First-principles data

Within PET-OMAD-S (machine-learned potential), TaSi5Ge6 (#5) is found to have a bulk modulus of 76 GPa.
Zr4WC5 (#166) was studied in PBEsol+SOC, where its theoretical band gap equals 0.00 eV.
Within PBEsol, CdPb3TeSe3 (Cm) (remark: doubtful) is found to have a lowest optical phonon at the zone centre (negative if imaginary) of 22.56 cm⁻¹.
Within HSE06, VFeP2S6 (#5) (under biaxial strain of -1% in the (001) plane) is found to have a net moment of 0.10 μB/atom.
cubic BaSnO3 (Pm-3m) was studied in CHGNet 0.3.0+D3(BJ) (machine-learned potential), where its volume equals 14.4 Å³/atom. Experimentally, it has a volume of 13.87 Å³/atom (diffraction).
Within PET-MAD-S 1.6 (machine-learned potential), Li2ClI (R-3m) (-1.2% biaxial strain in the (10-10) plane) is found to have an energy relative to the unstrained cell of 0.963 meV/atom and a mean in-plane stress, positive in tension of -0.595 GPa.
Within PBEsol, Bi2Te3 (C2/c) is found to have a volume of 33.1 Å³/atom. In experiments on Bi2Te3 (R-3m), the volume is 33.95 Å³/atom (diffraction).
ordered Mg0.5Zn0.5O (#12) was studied in r2SCAN, where its theoretical smallest direct gap equals 3.157 eV. Experimentally, Mg0.5Zn0.5O (alloy, P63mc) has a band gap of 4.5 eV (film).
GaSbSe2Te (#160) was studied in PBE+D3(BJ), where its density equals 6.242 g/cm³, its mean distance to the nearest neighbour equals 2.736 Å, its lattice constant a equals 3.972 Å, its lattice constant c equals 27.87 Å and its mean distance from the Ga site to its 3 nearest neighbours equals 2.586 Å.
Within PBEsol, ideal β-cristobalite silica (under biaxial strain of -0.5% in the (111) plane) is found to have a theoretical smallest direct gap of 5.490 eV. In experiments on unstrained SiO2 (P42/mnm), the optical gap is 8.75 eV (single crystal, 290 K, optical absorption threshold).
Within r2SCAN, Zr2HfO6 (#139) (under 6 GPa) is found to have a lattice constant a of 3.561 Å, a lattice constant c of 15.11 Å, a density of 7.922 g/cm³ and a mean distance to the nearest neighbour of 2.177 Å.
Within PET-MAD-S 1.6 (machine-learned potential), Ti4V3MoN4 (#25) (under biaxial strain of +3% in the (010) plane) is found to have an energy relative to the unstrained cell of 28.68 meV/atom and a mean in-plane stress, positive in tension of 12.38 GPa.
Within rev-vdW-DF2, SnCdO2 (Cmc21) is found to have a volume of 15.3 Å³/atom.
α-tin (#227) was studied in SCAN, where its bulk modulus equals 42 GPa. When it is measured, the bulk modulus is 42.5 GPa (semiconducting form).
ordered Sn0.25Ge0.75 (#12) was studied in PET-OMat-S (machine-learned potential), where its energy of formation equals 0.04 eV/atom.
Within HSE06, Al3As2Sb (P3m1) (on the lattice of Ga3As2Sb) is found to have a theoretical smallest direct gap of 1.244 eV.